{"formula": "vanadium nitride (V3N)", "sg": "No. 187", "xc": "HLE17", "calculated E_gap [eV]": 0.00, "experimental value": "V3N (phase not stated): band gap = 0 eV (metallic, no gap)"}
{"formula": "BeAg2GeO4", "sg": "No. 82", "xc": "DFT-PBEsol", "elastic modulus C33 [GPa]": 139.6, "elastic modulus C44 [GPa]": 11.80, "Poisson's ratio νH in the Hill approximation": 0.423, "longitudinal wave speed cL in a polycrystal [km s⁻¹]": 4.952, "transverse acoustic velocity vT in polycrystalline form [km s⁻¹]": 1.805, "ΘD (elastic) [K]": 269.2}
{"formula": "barium bismuth tantalum oxide (Ba2BiTaO6)", "sg": "No. 12", "case": "-3% biaxial strain in the (010) plane", "xc": "HLE16", "remark": "doubtful", "effective mass of electrons [m_0]": 0.79}
{"formula": "indium gallium aluminum phosphide (InGa2Al2P5)", "sg": "No. 119", "xc": "GFN1-xTB (tight binding)", "lowest ω_opt(Γ) (< 0 if imaginary) [1/cm]": 60.01}
{"formula": "Ca2RuAsO6", "sg": "C2/m", "xc": "MS-PBEl", "magnetization M [μB per atom]": 0.10}
{"formula": "P", "sg": "No. 166", "xc": "HSE06+D3", "effective mass of electrons [m_0]": 0.51, "experimental value": "P (black phosphorus, Cmce): electron mass = 0.33 m_e (single crystal, cyclotron mass, field perpendicular to ac plane, 10.4 meV, cyclotron resonance)"}
{"formula": "intermetallic Cd3In", "sg": "No. 221", "case": "+1.6% biaxial strain in the (001) plane", "xc": "DFT-r2SCAN", "calculated E_gap [eV]": 0.00}
{"formula": "barium molybdenum selenide (BaMoSe3)", "sg": "No. 194", "xc": "PBEsol+DMFT", "long-time d-shell moment in the paramagnet (maximum over sites) [μ_B]": 1.300, "largest instantaneous d-shell moment m_inst [μ_B]": 2.117, "mass enhancement m*/m": 2.805}
{"formula": "SnSbO4", "sg": "No. 119", "xc": "optB88-vdW", "enthalpy of formation [eV/atom]": -1.40}
{"formula": "C14H18Br2At2N2", "sg": "No. 2", "case": "at 1.5 GPa", "xc": "DFT-r2SCAN", "calculated Eg^dir [eV]": 2.540}
{"formula": "In3GaAs3Bi", "sg": "No. 123", "xc": "DFT-PBEsol", "reflectance R at λ = 589 nm [%]": 73.35, "refractive index at a wavelength of 589 nm": 3.336, "refractive index at a wavelength of 193 nm": 0.879, "k (193 nm)": 2.160}
{"formula": "2H-NbS2", "case": "+1.5% biaxial strain in the (0001) plane", "xc": "N12", "electronic DOS in a window of about ±0.2 eV centered on the Fermi energy [states/eV per atom]": 0.990}
{"formula": "magnesium cadmium zinc oxide (Mg2CdZn2O5)", "sg": "No. 119", "xc": "SevenNet-0 (machine-learned potential)", "lowest ω_opt(Γ) (< 0 if imaginary) [1/cm]": 68.56}
{"formula": "yttrium tantalum oxide (YTaO4)", "sg": "No. 115", "xc": "DFT-PBEsol", "remark": "doubtful", "effective mass of electrons [m_0]": 0.65}
{"formula": "NbCrW4CN5", "sg": "No. 6", "xc": "HSEsol", "magnetization M [μB per atom]": 0.21}
{"formula": "intermetallic CaMg3La2Ni4", "sg": "No. 21", "xc": "DFT-r2SCAN", "V/N [A^3/atom]": 20.7}
{"formula": "BaPd2Ga", "sg": "R-3m", "case": "-1.5% biaxial strain in the (0001) plane", "xc": "DFT-r2SCAN", "lattice constant a [Å]": 4.355, "volumetric mass density [g cm⁻³]": 7.494, "average nearest-neighbour interatomic distance [Å]": 2.771, "largest Ba–ligand distance in the first coordination shell [Å]": 3.787, "strain perpendicular to the (0001) plane [%]": 1.322}
{"formula": "copper niobium oxide (CuNbO3)", "sg": "No. 14", "case": "-0.8% biaxial strain in the (100) plane", "xc": "DFT-r2SCAN", "V/N [A^3/atom]": 11.0, "experimental value": "unstrained CuNbO3 (C2/m): volume = 13.54 Å³/atom (diffraction)"}
{"formula": "RbKH2S2O6", "sg": "No. 1", "case": "-3% uniaxial strain along [001]", "xc": "HSE06+BSE", "EB of the lowest-lying direct exciton [eV]": 2.241, "lowest bright exciton energy [eV]": 4.488, "index of refraction at 589 nm (excitons included)": 1.689}
{"formula": "ScAl3S4F4", "sg": "No. 156", "case": "on the lattice of Al3GaS4F4", "xc": "r2SCAN+rVV10", "remark": "doubtful", "harmonic mean of the directional hole effective masses [m_0]": 2.962}
{"formula": "HgIn4As4Se", "sg": "No. 160", "case": "+1.5% shear strain between [0001] and [1-100]", "xc": "DFT-HSE06", "calculated E_gap [eV]": 0.26}
{"formula": "lead zirconium nitride (PbZrN2)", "sg": "No. 166", "xc": "DFT-HSE06", "ΘD (elastic) [K]": 447.9}
{"formula": "Sr3Au6Zn3AlGa2", "sg": "No. 22", "case": "-1% biaxial strain in the (010) plane", "xc": "DFT-r2SCAN", "electronic DOS in a window of about ±0.4 eV centered on the Fermi energy [states/eV per atom]": 0.434}
{"formula": "CH3F", "sg": "No. 14", "case": "at 4 GPa", "xc": "rVV10", "remark": "doubtful: the cells may differ in a second way, such as a distortion that only some of them made, so their differences needn't come from the stated change", "lattice constant a [Å]": 3.580, "lattice parameter b [Å]": 7.067, "c [Å]": 6.123, "volumetric mass density [g cm⁻³]": 1.564, "relative change in volume ΔV/V0 [%]": -17.68}